Calculated properties

Q: What does GGA-PBE give for rock-salt AgCl (Fm-3m) (started as P21/m)?
A: The volume is 22.4 Å³ per atom.
Experiment gives it a volume of 21.33 Å³/atom (diffraction).

Task: estimate the PET-OMat-S (machine-learned potential) result for the Ta-Co-Ag compound TaCo2Ag (P4/mmm, No. 123).
Answer: elastic constant C44 122.4 GPa, Poisson's ratio (Hill average) 0.302, longitudinal speed of sound in a polycrystal 5.138 km/s, transverse speed of sound in a polycrystal 2.735 km/s and elastic Debye temperature 380.6 K

Q: What does GGA-PBEsol give for ordered MgS0.5Se0.25Te0.25 (P3m1, No. 156)?
A: The lowest optical phonon at the zone centre (negative if imaginary) is 34.40 cm⁻¹.

Task: estimate the GGA-PBEsol result for ordered Na0.5Li0.5Cl (P4/mmm, No. 123).
Answer: elastic constant C33 60.31 GPa, elastic constant C44 15.76 GPa, Poisson's ratio (Hill average) 0.245, longitudinal speed of sound in a polycrystal 5.012 km/s, transverse speed of sound in a polycrystal 2.911 km/s and elastic Debye temperature 357.6 K

Q: What does PET-OMAD-S (machine-learned potential) give for the Ca-In compound Ca2In (Pnma, No. 62) ((001) in-plane biaxial strain of +2%)?
A: The energy relative to the unstrained cell is 4.361 meV/atom and the mean in-plane stress, positive in tension is 1.097 GPa.

Q: What does PBE+D3(BJ) give for a free-standing 2D crystal of calcium mercury chloride (CaHgCl4)?
A: The ionization potential is 7.91 eV.

Q: What does GGA-PBEsol give for AlBN2 (P-4m2, No. 115) ((110) in-plane biaxial strain of +1%)?
A: The static permittivity is 10.4.

Q: What does r²SCAN give for ordered Sn0.25Ge0.25Si0.5O2 (Pm, No. 6) (+0.8% [001] uniaxial strain)?
A: The lattice constant a is 4.338 Å, the lattice constant b is 2.859 Å, the lattice constant c is 8.933 Å, the density is 5.628 g/cm³, the mean distance to the nearest neighbour is 1.832 Å and the shortest distance from Sn to its first shell of neighbours is 1.987 Å.

Q: What does vdW-DF give for ScAlGa2N4 (R3m) (+0.8% biaxial strain in the (0001) plane)?
A: The energy relative to the unstrained cell is 2.014 meV/atom and the mean in-plane stress, positive in tension is 3.793 GPa.

Task: estimate the SCAN result for Pd2Ni2GeSi3 (Pm).
Answer: density of states within about 0.2 eV of the Fermi level 0.280 states/eV per atom

Task: estimate the LAK result for the Au-In-Bi compound Au3InBi4 (P-3m1, No. 164) (using the Au3InSn4 cell parameters).
Answer: density of states within about 0.4 eV of the Fermi level 0.370 states/eV per atom

Task: estimate the revPBE result for LaSb5O12 (R-3m, No. 166) ((0001) in-plane biaxial strain of -2.4%).
Answer: energy relative to the unstrained cell 11.36 meV/atom and mean in-plane stress, positive in tension -5.027 GPa